Calculated properties

Q: What does MACE-MPA-0 (machine-learned potential) give for Y$_{2}$SSe$_{2}$ (space group P-6m2)?
A: The V/N is 30.4 Å^3/atom.

Q: What does PET-OMat-S (machine-learned potential) give for Mn$_{2}$CaSb$_{2}$ (space group P-3m1) (-0.8% biaxial strain in the (0001) plane)?
A: The V/N is 26.4 Å^3/atom.

Q: What does r2SCAN give for HfMoCN (space group P3m1)?
A: The V/N is 11.6 Å^3/atom.

Q: What does PBE+D3(BJ) give for LiAu2 (space group P-3m1)?
A: The V/N is 15.7 Å^3/atom.

Task: estimate the PBE result for IrCoGeSi (space group Pmm2).
Answer: V/N 13.4 Å^3/atom

Q: What does PBE give for AlGaAu$_{2}$S$_{4}$ (space group I-4)?
A: The V/N is 21.5 Å^3/atom.

Q: What does PBE+D3 give for Al$_{2}$NP (space group P3m1) (at 15 GPa)?
A: The V/N is 13.5 Å^3/atom.

Q: What does r²SCAN+rVV10 give for Ru$_{2}$LaKO$_{6}$ (space group Amm2) (+3% biaxial strain in the (001) plane)?
A: The V/N is 12.4 Å^3/atom.

Task: estimate the PBEsol result for Rb4Sb3Br3 (space group Cm).
Answer: V/N 46.6 Å^3/atom

Q: What does MACE-MPA-0 (machine-learned potential) give for hexagonal WSi$_{2}$ (space group P6$_{2}$22)?
A: The V/N is 13.4 Å^3/atom.
As measured, WSi2 (I4/mmm) has a volume of 13.48 Å³/atom (diffraction).

Task: estimate the PBEsol result for SnSiGe$_{2}$O$_{8}$ (space group P-1).
Answer: V/N 9.9 Å^3/atom

Task: estimate the PW91 result for WP (space group P63/mmc).
Answer: V/N 14.7 Å^3/atom
When WP (Pnma) is measured, the volume is 14.39 Å³/atom (diffraction).